DFT results

Calculations on YScInN<sub>3</sub> (Imm2, #44) (using the YScGaN<sub>3</sub> cell parameters) with DFT (r2SCAN) yield a mean nearest-neighbour distance of 2.222 Å and an average distance from the In site to its 6 nearest neighbors of 2.300 Å. Calculations on NaPSeTe (P3m1, #156) with rSCAN yield a cell volume per atom of 31.7 Å³ per atom. Calculations on Mg8FeCoO10 (Cm) with DFT (r2SCAN) yield a calculated k-mesh bandgap (can be wider than the actual bandgap, values under 0.1 eV given as 0) of 0.00 eV. Calculations on Heusler Co<sub>2</sub>MnSb with LDA (VWN) yield a ⟨v<sub>F</sub>⟩ of 3.091 10⁵ m/s and a maximum site-projected spin moment of 3.339 μB. With PET-MAD-S 1.6 (machine-learned potential), we obtain for MoSiC<sub>2</sub> (P3m1, #156) (remark: without LO-TO splitting) a highest-frequency Γ mode without LO–TO splitting of 763 cm⁻¹. As measured, HgI2 (P42/nmc) has a shear modulus of 5.85 GPa (tetragonal, 293 K, Hill average of single-crystal elastic constants, ultrasonic pulse). With rev-vdW-DF2, we obtain for alpha-mercuric iodide a G<sub>VRH</sub> of 5.47 GPa, a Young's modulus (Voigt–Reuss–Hill average) of 14.52 GPa, a C11 of 29.73 GPa, a C12 of 5.04 GPa and a C13 of 10.94 GPa. Calculations on an ultrathin sheet of VSnSe<sub>4</sub> (-1% in-plane uniaxial strain perpendicular to the shortest lattice vector) with WC yield a calculated E<sub>g</sub> of 0.00 eV. With PBE+U, we obtain for EuCo<sub>4</sub>Ni<sub>6</sub>Si<sub>2</sub> (P4/nmm, #129) a ΔH<sub>f</sub> of -0.20 eV/atom. Calculations on ZrTi2VSi4 (Pmm2) with DFT (r2SCAN) yield a cell volume per atom of 15.4 Å³ per atom. With GFN1-xTB (tight binding), we obtain for PtMoSe<sub>4</sub> (P2/m, #10) (remark: doubtful: it relaxed to a cell whose proportions differ from the given one's by over 8%) a density of electronic states g(E) within roughly 0.2 eV on either side of the Fermi level of 0.758 states/eV per atom, a G<sub>VRH</sub> of 17.77 GPa, a Young's modulus (Voigt–Reuss–Hill average) of 46.58 GPa and a polycrystalline Poisson's ratio ν (Hill average) of 0.310. Calculations on Y<sub>2</sub>ScAlO<sub>6</sub> (P-6m2, #187) with DFT (LDA) yield a cell volume per atom of 12.1 Å³ per atom. With RPBE, we obtain for Cd3BeS2Se2 (P3m1) a ΔH<sub>f</sub> of -0.61 eV/atom. With DFT (PBE), we obtain for HfCrN<sub>2</sub> (P-6m2, #187) (using the HfTiN<sub>2</sub> cell parameters) (remark: doubtful) a ⟨v<sub>F</sub>⟩ of 2.809 10⁵ m/s. Calculations on antiperovskite La3InN (Pm-3m) (at 1 GPa) with PBE+D3 yield a wavenumber of the lowest-lying optical phonon at the Brillouin zone centre (negative if imaginary) of 74.79 cm⁻¹. Calculations on In3PSb2 (I-4m2) (+0.5% biaxial strain in the (001) plane) with DFT (PBE) yield a unit-cell edge length a of 4.558 Å, a lattice parameter c of 19.11 Å, a volumetric mass density of 5.178 g/cm3, a mean nearest-neighbour distance of 2.753 Å, a smallest first-neighbour distance of indium of 2.665 Å and a longest In bond length in the first coordination shell of 2.842 Å. Calculations on L10 FeNi (P4/mmm) (-3% uniaxial strain along [110]) with DFT (PBEsol) yield a wavenumber of the lowest-lying optical phonon at the Brillouin zone centre (negative if imaginary) of 201.1 cm⁻¹. With BLYP, we obtain for Ni<sub>2</sub>NH (P-4m2, #115) (P = 4 GPa) a ⟨v<sub>F</sub>⟩ of 1.688 10⁵ m/s. With DFT (PBEsol), we obtain for AuAg2CuIn12 (Pmm2) (at 0.5 GPa) a cell volume per atom of 23.6 Å³ per atom. With DFT (PBE), we obtain for CoIr<sub>3</sub> (Pmmm, #47) a magnetic moment per atom of 0.32 μB/atom. Calculations on Pt<sub>3</sub>B (Pnma, #62) with DFT (r2SCAN) yield a ΔH<sub>f</sub> of -0.18 eV/atom. Experimentally, HAlO2 (boehmite, Cmcm) has a formation enthalpy of -987.4 kJ/mol (298 K). With PBE+D3(BJ), we obtain for delta-HAlO<sub>2</sub> (Pmn2<sub>1</sub>, #31) a ΔH<sub>f</sub> of -2.36 eV/atom. In experiments on unstrained Cu2O (Pn-3m), the volume is 12.96 Å³/atom (diffraction). Calculations on Cu2O (Pn-3m) (-1.5% uniaxial strain along [001]) with MACE-MPA-0+D3(BJ) (machine-learned potential) yield a cell volume per atom of 12.7 Å³ per atom. With DFT (r2SCAN), we obtain for WSiC<sub>2</sub> (Cm, #8) ((001) plane strained biaxially by -2.4%) a longest Si bond length in the first coordination shell of 1.927 Å and a relative change in the (001) interplanar spacing of 1.418 %. Calculations on SrGaAl<sub>2</sub>Si (P-3m1, #164) with PET-MAD-S 1.6 (machine-learned potential) yield a C44 of 17.86 GPa, a polycrystalline Poisson's ratio ν (Hill average) of 0.317, an aggregate compressional wave velocity V<sub>P</sub> of 4.970 km s⁻¹, a transverse acoustic velocity v<sub>T</sub> in polycrystalline form of 2.572 km s⁻¹ and a θ<sub>D</sub> from the mean sound velocity of 300.3 K. Calculations on K4AsF (R-3m) with PET-MAD-S 1.6 (machine-learned potential) yield a C44 of 14.97 GPa. With DFT (PBEsol), we obtain for Pt<sub>4</sub>TeS<sub>3</sub>Se<sub>4</sub> (P3m1, #156) a ΔH<sub>f</sub> of -0.39 eV/atom. Calculations on TaSn2S6 (P-3m1) with DFT (r2SCAN) yield a density of electronic states g(E) within roughly 0.2 eV on either side of the Fermi level of 0.231 states/eV per atom. Calculations on Ti<sub>2</sub>NbVO<sub>8</sub> (Pmmm, #47) with DFT (PBE) (remark: doubtful: it includes the strain energy of another functional's geometry) yield a ΔH<sub>f</sub> of -2.74 eV/atom. Calculations on GeSi<sub>3</sub>O<sub>8</sub> (C2/m, #12) ((100) plane strained biaxially by -0.75%) with DFT (LDA) yield an orientationally averaged effective hole mass (harmonic average) of 1.293 m_0. Calculations on CdZnSnO<sub>4</sub> (Pmma, #51) with DFT (r2SCAN) yield a θ<sub>D</sub> from the mean sound velocity of 405.6 K. In the lab, ZnO (P63mc) shows a volume of 11.80 Å³/atom (diffraction). Calculations on rock salt zinc oxide (Fm-3m, #225) with SCAN yield a cell volume per atom of 9.7 Å³ per atom. Calculations on SrHfZn<sub>2</sub> (P4/mmm, #123) (uniaxial strain ∥ [001]: +2%) with DFT (PBE) yield a unit-cell edge length a of 3.453 Å, a lattice parameter c of 7.600 Å, a volumetric mass density of 7.273 g/cm3, a mean nearest-neighbour distance of 2.990 Å, a smallest first-neighbour distance of zinc of 2.870 Å and a longest Zn bond length in the first coordination shell of 3.018 Å.